Within r2SCAN, Fe substituting for Ni in YbNi2B2C in I4/mmm (10% Fe) (remark: doubtful) is found to have a lattice parameter a of 3.501 angstrom and a c lattice constant of 10.32 angstrom. Zinc incorporated on the gold sublattice (next to 6 Bi and 2 Cu) in Au₂Bi₃Cu₄Sn₃ in P3m1, #156 (1 in 6) was studied in r2SCAN, where its lattice parameter a equals 4.343 angstrom, its c lattice constant equals 15.70 angstrom, its doped-site bond distance d_avg, averaged over the 8 nearest neighbours equals 2.856 angstrom and its per-atom volume change ΔV/V_0 equals -0.353 %. Ge₂SSnTe₂ in P3m1, #156 was studied in r2SCAN, where its lattice parameter a equals 4.150 angstrom and its c lattice constant equals 11.00 angstrom. Nitrogen incorporated on the sulfur sublattice (3-fold site) in CuHfS₃Tl in Cmcm, #63 (1 in 18) was studied in r2SCAN, where its lattice parameter a equals 3.665 angstrom, its cell length b equals 14.29 angstrom, its c lattice constant equals 9.768 angstrom, its doped-site bond distance d_avg, averaged over the 3 nearest neighbours equals 2.005 angstrom and its per-atom volume change ΔV/V_0 equals -0.716 %. Within r2SCAN, Sn substituting for Ge (site 2 of 5) in Ge5Si in P21 (1 in 20) is found to have a lattice parameter a of 3.990 angstrom, a cell length b of 6.598 angstrom, a c lattice constant of 10.56 angstrom, a doped-site bond distance d_avg, averaged over the 4 nearest neighbours of 2.563 angstrom and a per-atom volume change ΔV/V_0 of 2.098 %. Fe₃GeZr₂ in P6₃/mmc, #194 was studied in r2SCAN, where its lattice parameter a equals 5.014 angstrom and its c lattice constant equals 8.307 angstrom. In experiments on it, a = 5.02, c = 8.169 Å (MgZn2 type). Pd₂SnU₂ in P4/mbm, #127 was studied in PBEsol, where its lattice parameter a equals 7.438 angstrom, its c lattice constant equals 3.795 angstrom, its density equals 12.77 g/cm³, its average nearest-neighbor distance equals 2.815 angstrom and its min. internuclear distance equals 2.767 angstrom. When it is measured, a = 7.603 Å (X-ray diffraction). TiMnO4 in I-4m2 was studied in r2SCAN, where its lattice parameter a equals 3.739 angstrom and its c lattice constant equals 9.342 angstrom. AuTiZn₂ in P4/mmm, #123 was studied in PBEsol, where its lattice parameter a equals 3.902 angstrom, its c lattice constant equals 4.004 angstrom, its density equals 10.23 g/cm³, its average nearest-neighbor distance equals 2.759 angstrom and its mean Au–neighbor distance (12 nearest neighbors) equals 2.784 angstrom. Within PBEsol, MgB₄ (magnesium tetraboride) in Pnma, #62 is found to have a lattice parameter a of 5.434 angstrom, a cell length b of 4.380 angstrom and a c lattice constant of 7.421 angstrom. In experiments on it, a = 5.464, b = 4.428, c = 7.472 Å (diffraction, on the paper's own axes). Beryllium incorporated on the lead sublattice in rock-salt lead selenide (1 in 16) was studied in PBEsol, where its lattice parameter a equals 6.094 angstrom and its per-atom volume change ΔV/V_0 equals -0.438 %. Within r2SCAN, titanium incorporated on the tantalum sublattice (site 3 of 3) in C₃HfTa₃ in R3m, #160 (1 in 12) is found to have a lattice parameter a of 3.162 angstrom, a c lattice constant of 30.68 angstrom, a doped-site bond distance d_avg, averaged over the 3 nearest neighbours of 2.138 angstrom and a per-atom volume change ΔV/V_0 of -0.182 %. Within r²SCAN+D3(BJ), I substituting for Te (6-fold site) in Te4O9 in R-3 (1 in 8) is found to have a lattice parameter a of 9.411 angstrom, a c lattice constant of 14.47 angstrom, a doped-site bond distance d_avg, averaged over the 6 nearest neighbours of 2.000 angstrom and a per-atom volume change ΔV/V_0 of 1.962 %. Within r²SCAN+D3(BJ), chlorine incorporated on the sulfur sublattice (site 3 of 3) in Hg₆S₅Te in C2, #5 (1 in 15) is found to have a lattice parameter a of 7.411 angstrom, a cell length b of 4.179 angstrom, a c lattice constant of 19.48 angstrom and a doped-site bond distance d_avg, averaged over the 2 nearest neighbours of 2.647 angstrom. Within PBEsol, Co₂Fe₉Mn in P4/mmm, #123 is found to have a lattice parameter a of 3.946 angstrom and a c lattice constant of 8.374 angstrom. BrK₃O in Pm3̄m, #221 was studied in HSE06, where its lattice parameter a equals 5.221 angstrom. Within r2SCAN, vanadium incorporated on the ruthenium sublattice in Ag₃LiO₆Ru₂ in C2/m, #12 (1 in 6) is found to have a lattice parameter a of 5.172 angstrom, a cell length b of 8.947 angstrom, a c lattice constant of 6.546 angstrom, a doped-site bond distance d_avg, averaged over the 6 nearest neighbours of 1.936 angstrom and a per-atom volume change ΔV/V_0 of -0.566 %. Within r2SCAN, S substituting for N (next to 4 Hf, 1 Mo and 1 Ti) in Hf2TiMoN2 in Amm2 (1 in 8) is found to have a lattice parameter a of 3.191 angstrom, a cell length b of 7.650 angstrom, a c lattice constant of 7.023 angstrom, a doped-site bond distance d_avg, averaged over the 6 nearest neighbours of 2.354 angstrom and a per-atom volume change ΔV/V_0 of 4.152 %. Se₂Sr in C2/c, #15 was studied in r2SCAN, where its lattice parameter a equals 9.611 angstrom, its cell length b equals 4.757 angstrom, its c lattice constant equals 8.849 angstrom, its density equals 4.620 g/cm³, its average nearest-neighbor distance equals 2.666 angstrom and its average distance between each Se atom and its closest neighbour equals 2.431 angstrom. Germanium incorporated on the phosphorus sublattice (site 1 of 6) in AsGa₃In₄P₆ in R3m, #160 (1 in 18) was studied in r2SCAN, where its lattice parameter a equals 4.061 angstrom, its c lattice constant equals 70.10 angstrom, its doped-site bond distance d_avg, averaged over the 4 nearest neighbours equals 2.503 angstrom and its per-atom volume change ΔV/V_0 equals 0.461 %. Within r2SCAN, Co₇IrRh₆ in P3m1, #156 is found to have a lattice parameter a of 2.637 angstrom and a c lattice constant of 29.22 angstrom. Ni₂Se₃Sn in P3̄m1, #164 was studied in r2SCAN, where its lattice parameter a equals 7.140 angstrom, its c lattice constant equals 5.185 angstrom, its density equals 6.863 g/cm³, its average nearest-neighbor distance equals 2.423 angstrom and its min. internuclear distance equals 2.356 angstrom. Within PBEsol, Cd₄Pb₃S₅Se₂ in P1, #1 is found to have a lattice parameter a of 4.000 angstrom, a cell length b of 6.954 angstrom and a c lattice constant of 12.06 angstrom. Vanadium incorporated on the tungsten sublattice in Sr₂CoWO₆ (strontium cobalt tungstate) in P2₁/c, #14 (1 in 4) was studied in r2SCAN, where its lattice parameter a equals 5.544 angstrom, its cell length b equals 5.528 angstrom, its c lattice constant equals 9.651 angstrom, its doped-site bond distance d_avg, averaged over the 6 nearest neighbours equals 1.896 angstrom and its per-atom volume change ΔV/V_0 equals -2.207 %. Within r2SCAN, Al₆BP₇ in R3m, #160 is found to have a lattice parameter a of 3.790 angstrom and a c lattice constant of 65.39 angstrom. P₂S₆Se₁₀Sn₆Ti₃ in Cm, #8 (middle pair) was studied in rVV10, where its lattice parameter a equals 12.83 angstrom, its cell length b equals 11.37 angstrom, its c lattice constant equals 9.017 angstrom and its shortest P–P distance equals 4.864 angstrom. As substituting for O (next to 1 Te) in γ-TeO2 in P212121 (1 in 16) was studied in HSE06, where its lattice parameter a equals 4.572 angstrom, its cell length b equals 5.079 angstrom, its c lattice constant equals 9.156 angstrom, its average nearest-neighbor distance at the doped site equals 2.556 angstrom and its per-atom volume change ΔV/V_0 equals 7.583 %. Sb substituting for Se (site 3 of 4) in HfZr2TaSe8 in P2/m (1 in 16) was studied in r²SCAN+rVV10, where its lattice parameter a equals 6.434 angstrom, its cell length b equals 3.706 angstrom, its c lattice constant equals 12.45 angstrom, its doped-site bond distance d_avg, averaged over the 3 nearest neighbours equals 2.831 angstrom and its per-atom volume change ΔV/V_0 equals 1.023 %. Within r2SCAN, AgAl₃Ge₂La₃ in P31m, #157 is found to have a lattice parameter a of 7.363 angstrom and a c lattice constant of 4.480 angstrom. Sulfur incorporated on the oxygen sublattice in delafossite silver aluminate in R3̄m, #166 (1 in 26) was studied in r2SCAN, where its lattice parameter a equals 2.900 angstrom, its c lattice constant equals 18.60 angstrom, its doped-site bond distance d_avg, averaged over the 4 nearest neighbours equals 2.259 angstrom and its per-atom volume change ΔV/V_0 equals 2.552 %. CaF₆Mn in P312, #149 was studied in r2SCAN, where its lattice parameter a equals 5.074 angstrom and its c lattice constant equals 4.844 angstrom. Within r2SCAN, titanium incorporated on the silicon sublattice in CsCl-type ruthenium monosilicide (1 in 16) is found to have a lattice parameter a of 2.922 angstrom, a doped-site bond distance d_avg, averaged over the 8 nearest neighbours of 2.569 angstrom and a per-atom volume change ΔV/V_0 of 0.849 %.